DFT results

Within vdW-DF, SrSnSSe in P4/mmm is found to have a cell volume per atom of 30.0 A^3/atom.

magnesium carbodiimide in R-3m, #166 was studied in PET-OMat-S (machine-learned potential), where its cell volume per atom equals 11.2 A^3/atom.

PtAu<sub>4</sub> in I4/m, #87 was studied in PET-OMAD-S (machine-learned potential), where its cell volume per atom equals 16.5 A^3/atom.

chalcopyrite silver aluminium diselenide was studied in r2SCAN, where its cell volume per atom equals 24.6 A^3/atom. Experimentally, it has a volume of 23.83 Å³/atom (diffraction).

AlB2-type MgB2 in P6/mmm was studied in PBEsol, where its cell volume per atom equals 9.5 A^3/atom. In the lab, it shows a volume of 9.68 Å³/atom (diffraction).

In<sub>2</sub>Ti<sub>2</sub>O<sub>7</sub> in C2/m, #12 (-2% biaxial strain in the (001) plane) was studied in MACE-MPA-0 (machine-learned potential), where its cell volume per atom equals 13.9 A^3/atom.

Na<sub>2</sub>AuCoO<sub>4</sub> in Cm, #8 was studied in r2SCAN, where its cell volume per atom equals 13.8 A^3/atom.

Ba2PdCuAl6 in R-3m was studied in PET-OMat-S (machine-learned potential), where its cell volume per atom equals 23.0 A^3/atom.